{"compound": "PtCuAl3", "space_group": "No. 156", "system": "(11-20) slab, slab thickness = 4.2 Å", "method": "GGA-PBEsol", "WF [eV]": 4.73}
{"compound": "β-MoSi2", "system": "(11-20) slab, slab thickness = 6.1 Å", "method": "r²SCAN", "mean nearest-neighbor separation [Å]": 2.509, "geometric slab thickness excluding atomic radii [Å]": 4.551, "shortest interatomic distance d_min [Å]": 2.473}
{"compound": "ScInGa2O6", "space_group": "No. 146", "method": "r²SCAN", "Voigt–Reuss–Hill shear modulus [GPa]": 81.66, "Hill Young's modulus EH [GPa]": 214.3, "highest Gamma-point phonon wavenumber of the calculated cell [cm⁻¹]": 659.2, "polycrystalline Poisson's ratio ν (Hill average)": 0.312, "longitudinal acoustic velocity (polycrystalline average) [km s⁻¹]": 7.014, "vt (polycrystal) [km s⁻¹]": 3.666}
{"compound": "TiMo", "space_group": "Cmmm", "system": "(010) surface, 13.9 Å film", "method": "revPBE", "theoretical VBM–CBM gap [eV]": 0.00}
{"compound": "HfTa4C5", "space_group": "No. 12", "system": "(100) slab, slab thickness = 9.1 Å", "method": "r²SCAN", "density of electronic states g(E) within roughly 0.2 eV on either side of the Fermi level [states/eV per atom]": 0.386}
{"compound": "ScInO3", "space_group": "No. 148", "method": "r²SCAN", "conduction-band effective mass [m_0]": 0.45}
{"compound": "Sc2InN3", "space_group": "C2/m", "method": "GGA-PBE", "volume per atom [Å3/atom]": 12.0}
{"compound": "In2GaAlSeS5", "space_group": "No. 1", "method": "PET-OMat-S (machine-learned potential)", "heat of formation [eV/atom]": -0.60}
{"compound": "NbW3Ti2C6", "space_group": "No. 12", "system": "(010) slab, slab thickness = 4.6 Å", "method": "GGA-PBE", "WF [eV]": 4.21}
{"compound": "r-BN", "space_group": "No. 160", "system": "free-standing 2D crystal, 3L", "measured": "BN (hexagonal (layered), P63/mmc): smallest direct gap = 6.42 eV (film, 300 K, photocurrent excitation spectroscopy)", "method": "HSE06@PBE", "theoretical Eg (direct) [eV]": 5.811}
{"compound": "CuPt-ordered AlGaAs2", "system": "point defect As_Al (q = 0), 28-atom supercell, referenced to the pure elements", "method": "r²SCAN", "remark": "doubtful: it includes the strain energy of another functional's geometry", "E_form [eV]": 2.66}
{"compound": "α-SnO", "space_group": "P4/nmm", "system": "sheet, 2 layers", "method": "optB88-vdW", "energy of cleavage [J m-2]": 0.38}
{"compound": "MgZnO2", "space_group": "R3m", "system": "(11-20) surface, 8.2 Å film", "method": "DFT-LDA", "EA [eV]": 4.13}
{"compound": "Al2TeSe", "system": "Bi substituting for Se in a sheet, 1 in 12", "method": "HSE", "theoretical widest band gap in the vicinity of the Fermi level [eV]": 1.401, "theoretical energy separation between the highest filled and lowest empty states [eV]": 0.906, "total spin magnetic moment of the cell [Bohr magnetons]": 1, "maximum spin magnetic moment on a single atom [Bohr magnetons]": 0.277}
{"compound": "Al2AsP", "space_group": "No. 115", "method": "HSE", "remark": "doubtful: it includes the strain energy of another functional's geometry", "E_mix (ref. AlAs and AlP, both F-43m) [meV per atom]": 8.745}
{"compound": "PdF4", "space_group": "No. 109", "system": "point defect Pt_Pd, site fraction 1/6", "method": "HSE06@PBE", "theoretical widest band gap in the vicinity of the Fermi level [eV]": 2.378, "theoretical energy separation between the highest filled and lowest empty states [eV]": 2.378}